Y3UN4 (Pm-3m) by r2SCAN => magnetic moment per atom 0.00 μ_B/atom
TbCrO4 (terbium chromate(V)) (Cmc2_1), double counting: following, kelvin: 600 by PBEsol+DMFT at 600 K (remark: 4f levels left out) => magnetic-ion contribution to the states at the poorer edge of the DMFT gap (0 if there is no gap or a wide band sets it) 0.0 %
Sb(N3)3 (antimony(III) azide) (R-3) by r²SCAN+D4 => magnetic moment per atom 0.00 μ_B/atom
LiCrV2O4 (P2/c) by r²SCAN+U => D_calc 4.99 g cm⁻³
Cs2CuInBr6 (Fm-3m) by r²SCAN+rVV10 => D_calc 5.01 g cm⁻³, energy relative to competing phases 24 meV atom⁻¹, cohesive energy Ec 3.06 eV/atom
Fe2O3 (iron sesquioxide) (P3_121) by PBE => computed minimum direct band gap 1.13 eV [measured: Fe2O3 (corundum, R-3c): smallest direct gap 2.58 eV (photoelectrochemical spectral response)]
Rb2P3 (Fmmm) by r²SCAN+rVV10 => volume 31.2 Å³ per atom [measured: volume 31.77 Å³/atom (diffraction)]
ZnSb2O4 (P42/mbc), no spin by r²SCAN+U => E_form -1.56 eV/atom
LaAcMo2N6 (R3) by r²SCAN+D4 => volume 13.3 Å³ per atom
ThI2Br2 (I-4) by r²SCAN+rVV10 => E_form -1.66 eV/atom
Co2O(PO4) (C2/c) by PBE0 => volume 10.8 Å³ per atom
Rb2Zn3O4 (C2/c) by DD-r²SCANH with spin-orbit coupling => excess of the smallest direct bandgap over the fundamental bandgap at the DD-r2SCANH level 0.00 eV
SrCoF4 (I4_1/a) by r²SCAN+U => maximum magnetic moment on an individual atom 2.58 μB, saturation magnetisation μ_0M_s 0.00 T, energy gain of the FM state over the most stable alternative spin configuration -1 meV per magnetic atom
RbAlSi (C2/m) by r²SCAN+rVV10 => E_form 0.01 eV/atom
TiMnGa (Imma) by r2SCAN => E_form -0.34 eV/atom
EuRhH3 (Pm-3m) by PBEsol, at 300 K with vibrations => PBEsol volume at 300 K including vibrational effects 10.29 Å³ per atom
Hg2GeTe4 (I-4), start: r²SCAN by GW (G0W0@r²SCAN) => computed E_gap 0.84 eV [measured: band gap 0.4 eV (polycrystal, Goldsmid-Sharp estimate from the measured Seebeck maximum)]
K2MoTe4 (I-42m) by PBE => volume 43.4 Å³ per atom
Zr10Sb7 (P-31m) by r2SCAN => magnetic moment per atom 0.00 μ_B/atom
TlBa2O3F (P4/nmm) by r2SCAN (remark: the crystal is unstable) => energy required to liberate one O2 molecule 2.59 eV per molecule
NbIBr3 (C2/m) by r²SCAN+rVV10 => magnetic moment per atom 0.00 μ_B/atom
Fe3CrO6 (Pc) by HSE06 => magnetic moment per atom 0.00 μ_B/atom
Eu3AsN (Pm-3m) by r2SCAN => volume 23.8 Å³ per atom
W2FeCoSi2 (Ama2) by r2SCAN => E_form -0.28 eV/atom